Computed values

* O vacancy in the vicinity of the a-InGaZn<sub>4</sub>O<sub>7</sub>/a-HfO<sub>2</sub> interface, 0.6 Å into the amorphous InGaZn4O7 from interface 1, total charge +2, reaction: H in the O vacancy + H on a nearby anion → the vacancy + H2: HISS (remark: one path at one site in one model; not checked against measurements) forward barrier 0.84 eV
* Ir in Fm-3m, V on Ir's site at the coherent twin boundary on (111): RPBE on r2SCAN geometries (remark: not checked against measurements; the reference site may not be converged) segregation energy (on the site nearest the fault plane, negative if bound) -0.114 eV, segregation energy (on the lowest site near the fault, negative if bound) -0.117 eV
* hexagonal La<sub>2</sub>O<sub>3</sub>, La-site Al, most favourable atomic arrangement for each defect charge: DD-r2SCAN (remark: not checked against measurements) transition level above valence band (+1/0) 1.24 eV, pressure coefficient of the transition level's height above the valence band (+1/0) -3 meV/GPa, pressure coefficient of the transition level's depth below the conduction band (+1/0) 6 meV/GPa
* amorphous oxide with a metal composition of In:Ga:Zn = 1:1:4, O atom (bonded to 1 In, 1 Ga and 2 Zn; 2.87 Å from the defect) at an O vacancy (charge 0; the missing O was bonded to 1 In, 1 Ga and 1 Zn; nearest metals In at 1.1 Å, Zn at 1.8 Å, Ga at 2.9 Å, Zn at 3.1 Å and Zn at 3.3 Å): r2SCAN (remark: not checked against measurements; a learned potential made the glass; with the core hole its sign may differ) initial-state O 1s binding-energy shift (relative to its element's mean in the defect-free film) 0.65 eV, initial-state O 1s binding-energy shift (relative to the same atom without the defect) -0.05 eV
* single F-for-O substitution in amorphous-phase InGaZnO<sub>4</sub>, oxygen site, original nearest neighbors: Ga 1.83 Å, Zn 1.93 Å, Zn 1.96 Å: r2SCAN (remark: a learned potential made the glass; not checked against measurements; one site in one model; the ion has left its site, so it's more like an interstitial near a neutral vacancy) transition level below conduction band (+1/-1) -0.89 eV
* the gas-phase dissociative electron attachment e⁻ + WCl5(NH2) → WCl5⁻ + NH2: B2GP-PLYP-D3(BJ)//ωB97X-D3(BJ) (remark: not checked against measurements) thermochemical threshold energy at 0 K -0.80 eV
* F-terminated α-Al<sub>2</sub>O<sub>3</sub>(0001) (15.3 F/nm²), reaction Al(OH)2* + F* → Al vacancy + AlF(OH)2(g) at a top Al atom (originally bonded to 3 O and 3 F), surface area of 1.37 nm² per cell: ωB97M-V//r2SCAN+rVV10 (remark: not checked against measurements) desorption energy of the etch product 5.06 eV
* Sb_2 on low-temperature (α) cristobalite SiO<sub>2</sub>(101), 4.9 F·nm⁻², unreacted with the surface: r2SCAN+rVV10 (remark: this method missed its lab check) energy of the heaped or upright form less the flat-lying form 0.05 eV
* diamond cubic Si, vacancy–Cl complex (V<sub>Si</sub>–Cl<sub>i</sub>), μ<sub>tot</sub>(q = +1) = 0 μB, μ<sub>tot</sub>(q = 0) = 1 μB: r2SCAN (remark: may be a broken-symmetry spin state) mass-weighted displacement ΔQ between the charge states (+1/0) 2.66 amu^½ Å, largest displacement of an atom between the charge states (+1/0) 0.37 Å
* *Al(CH3CH(CH2)CH3)2 + *RhCl3 → *Al(CH3CH(CH2)CH3)2Cl + *RhCl2 step over the Al–Rh-terminated RhAl (110) facet: RPBE//rev-vdW-DF2 activation barrier from the separately adsorbed reactants 0.31 eV
* an isolated pair of neutral Ge and Sr atoms, lowest electronic state found, relative to the separate atoms: scalar-relativistic PBE0 (remark: not checked against measurements) interaction energy (2.2 Å apart) 0.929 eV, interaction energy (2.4 Å apart) -0.379 eV, interaction energy (2.6 Å apart) -1.179 eV
* gas-phase reaction Si(CH3)3(N(CH3)2) + Si(OCH3)(OSiH3)3 → Si(CH3)3(OCH3) + Si(OSiH3)3(N(CH3)2), second reactant: a molecular model of a methoxy group; surface modeled: silica: PBE0-D3(BJ)//ωB97X-D3(BJ) (remark: not checked against measurements) reaction enthalpy at 298 K -6.7 kJ/mol
* surface reaction cyclo[CH<sub>2</sub>CH<sub>2</sub>CH<sub>2</sub>CH<sub>2</sub>CH<sub>2</sub>](ads) → cyclo[CH<sub>2</sub>CH<sub>2</sub>CH<sub>2</sub>CH<sub>2</sub>CH](ads) + H(ads) on IrSi(011) (Si termination, b < a < c setting): r2SCAN+rVV10//rev-vdW-DF2 (remark: the same calculation in rev-vdW-DF2 missed its lab check) activation barrier from the adsorbed reactant 0.82 eV, energy of the transition state relative to the gas-phase reactant 0.25 eV
* the gas-phase dissociative ionization e⁻ + BCl3(NCMe) → BCl3⁺ + MeCN + 2 e⁻, NCMe: acetonitrile: ωB97M-V//ωB97X-D3(BJ) (remark: not checked against measurements) thermochemical threshold energy at 0 K 11.72 eV
* 4H-SiC in P63mc, In on C's site, 4H polytype, hexagonal (h) C site, charge -1, no free-carrier scattering, 1e20 defects/cm³, averaged over directions: PBEsol (partly with r2SCAN force constants) + T-matrix and Boltzmann transport (remark: the same calculation in r2SCAN missed its lab check on dopants that give free carriers; from a small supercell, whose images affect the defect strongly) lattice thermal conductivity at 300 K (with only the defect's mass change) 151 W/(m K)
* CoSi<sub>2</sub> in Fm-3m, #225, (311) surface, outer planes as cut: Co/Si/Si/Co at depths of 0.0/0.4/1.2/1.6 Å: optB88-vdW//rev-vdW-DF2 (remark: not checked against measurements) work function 4.38 eV [measured: CoSi2 (Fm-3m): work function 4.77 eV (photoemission in ultrahigh vacuum)]